Within DFT-LDA, Cs2O [Pnma, #62] (remark: doubtful: it includes the strain energy of another functional's geometry) is found to have a formation energy of -1.23 eV/atom. Experiment gives Cs2O (R-3m) a formation enthalpy of -345.9 kJ/mol (298 K, thermochemical tables).
Within SevenNet-l3i5 (machine-learned potential), EuSiSb2 [P3m1, #156] (remark: doubtful: it relaxed to a cell whose proportions differ from the given one's by over 8%) is found to have a formation energy of -0.10 eV/atom.